Calculated properties

[GGA-PBEsol] hexagonal LiBa2AgP2 (space group No. 187): conduction-band effective mass = 0.46 mₑ
[PET-OMAD-S (machine-learned potential)] orthorhombic LaAlGe2 (space group No. 63): volume = 21.8 Å3/atom
[GGA-PBEsol] tetragonal Pb4SnSeTe4 (space group No. 107), (110) surface plane, slab thickness = 9.5 Å: VBM depth below vacuum = 4.37 eV
[PET-MAD-S 1.6 (machine-learned potential)] tetragonal Ru2PtCuAl2 (space group No. 123), (110) surface plane, slab thickness = 6.4 Å: surface energy γ = 2.00 J m-2
[GGA-PBEsol] monoclinic AgSbTe (space group No. 12): electronic density of states near the Fermi level (within about 0.4 eV) = 0.294 states/eV per atom
[HSE06 hybrid DFT] tetragonal LaCuAuGe2 (space group No. 119), neutral vacancy on the copper sublattice, 25-atom supercell, elemental reference states (remark: doubtful: it includes the strain energy of another functional's geometry): formation enthalpy = 0.84 eV
[DFT-LDA] hexagonal TiIrPt (space group No. 194), (11-20) surface plane, slab thickness = 8.7 Å: electron work function = 5.26 eV
[HSE06 hybrid DFT] orthorhombic Ag2SnS2Se (space group No. 36), (100) surface plane, slab thickness = 12.2 Å: electron affinity χ = 4.10 eV
[r2SCAN meta-GGA] tetragonal Au5AgZn4 (space group No. 123), (110) surface plane, slab thickness = 8.6 Å: surface energy γ = 0.95 J m-2
[HSE06 hybrid DFT] orthorhombic Ba6Mg2In (space group No. 69), (001) surface plane, slab thickness = 9.1 Å: calculated electronic band gap = 0.00 eV
[TASK] monoclinic Zr3TiMoC5 (space group No. 8), neutral oxygen interstitial defect, simulation box of 30 atoms (remark: doubtful: the cells may differ in a second way, such as a distortion that only some of them made, so their differences needn't come from the stated change): electronic density of states near the Fermi level (within about 0.4 eV) = 0.148 states/eV per atom
[r2SCAN meta-GGA] monoclinic Ga7P4AsSb2 (space group No. 8), neutral vacancy on the gallium sublattice (site 3 of 7), simulation box of 28 atoms: mean radial displacement of the defect's first coordination shell (positive outward) = -0.375 angstrom, maximum atomic displacement in the host lattice = 1.267 angstrom
[GGA-PBEsol] TiAu2 (space group I4/mmm), Sr substituting for Ti, 1 in 9: lattice parameter along the a axis = 3.458 angstrom, unit-cell parameter c = 8.536 angstrom, average nearest-neighbor distance at the 10-coordinate dopant site = 2.895 angstrom, lattice volume change on a per-atom basis = 3.472 %
[SevenNet-0 (machine-learned potential)] cubic Fe12PtPd3 (space group No. 229), neutral platinum antisite on the palladium site, 32-atom supercell, elemental reference states: formation enthalpy = -0.47 eV
[PET-OMat-S (machine-learned potential)] Mg3TiNi4 (space group P4/mmm): C44 = 66.28 GPa, Poisson's ratio from the Hill-averaged bulk and shear moduli = 0.315, polycrystalline longitudinal sound velocity = 5.369 km s⁻¹, vt (polycrystal) = 2.788 km s⁻¹, elastic-constant Debye temperature TD = 385.1 K
[r2SCAN meta-GGA] tetragonal ZrVGe (space group No. 139): electronic density of states near the Fermi level (within about 0.4 eV) = 0.561 states/eV per atom
[r2SCAN+D3(BJ)] orthorhombic CaGa2Sn (space group No. 62): formation energy per atom = -0.41 eV per atom
[rMS-RPBEl] tetragonal GdScGe (space group No. 139) (remark: doubtful: it includes the strain energy of another functional's geometry): formation energy per atom = -0.76 eV per atom
[HSE06 hybrid DFT] Cd2CuP2O8 (space group P-1), (001) surface, 6.5 Å film: calculated electronic band gap = 3.90 eV
[r2SCAN meta-GGA] tetragonal HfAg3 (space group No. 129): lattice parameter along the a axis = 3.219 angstrom, unit-cell parameter c = 14.30 angstrom, mass per unit volume = 11.25 g cm⁻³, mean nearest-neighbour distance = 2.869 angstrom, minimum nearest-neighbour distance = 2.825 angstrom
[GGA-PBEsol] monoclinic La2TaNbO8 (space group No. 5): lattice parameter along the a axis = 7.198 angstrom, b lattice parameter = 11.38 angstrom, unit-cell parameter c = 5.133 angstrom
[SevenNet-l3i5 (machine-learned potential)] orthorhombic Fe3Al2B2 (space group No. 65), (110) surface plane, slab thickness = 8.5 Å: surface energy γ = 2.81 J m-2
[HSE06 hybrid DFT] cubic CaYAgAl (space group No. 216), (110) surface plane, slab thickness = 12.8 Å: electron work function = 3.38 eV
[GGA-PBEsol] IrNiO4, film with its surfaces parallel to the (010) planes, ~12 Å slab cut parallel to the {110} planes of the tetragonal parent structure: electronic density of states near the Fermi level (within about 0.2 eV) = 0.639 states/eV per atom, degree of spin polarisation around EF = -6.46 %, largest atomic spin magnetic moment = 0.911 μ_B
[r2SCAN meta-GGA] orthorhombic Al4InP2Sb3 (space group No. 44): mean bond length at the Al site for 4-fold coordination = 2.568 angstrom
[HSE06 hybrid DFT] Y4SiSeS2 (space group P2/m), Hf substituting for Y (next to 3 S, 1 Se and 2 Si), 1 in 16: substitutional energy = 1.68 eV
[HSE06 hybrid DFT] tetragonal RbAuC2 (space group No. 123): volume = 27.0 Å3/atom
[DD-RSH-CAM] rhombohedral MnCN2 (space group No. 166), oxygen dopant on a nitrogen site, site fraction 1/16: calculated largest spacing between adjacent energy levels near the Fermi level = 3.784 eV, calculated occupied-unoccupied gap = 0.000 eV [measured: undoped MnCN2 (R-3m): band gap 3.4 eV (powder, 295 K, N K-edge X-ray emission and absorption)]
[r2SCAN meta-GGA] orthorhombic AgCd2GaO4 (space group No. 39): formation energy per atom = -1.24 eV per atom
[HSE06 hybrid DFT] tetragonal Cs2ThBrI5 (space group No. 107), rubidium dopant on a cesium site, site fraction 1/8: calculated largest spacing between adjacent energy levels near the Fermi level = 4.040 eV, calculated occupied-unoccupied gap = 4.040 eV
[MACE-MPA-0 (machine-learned potential)] FePd4 (space group I4/m): volume = 14.9 Å3/atom
[r2SCAN+D3(BJ)-ATM] trigonal Hf2ZrS4Te2 (space group No. 164), neutral tellurium antisite on the sulfur site (next to 3 Hf), simulation box of 36 atoms: electronic density of states near the Fermi level (within about 0.4 eV) = 0.213 states/eV per atom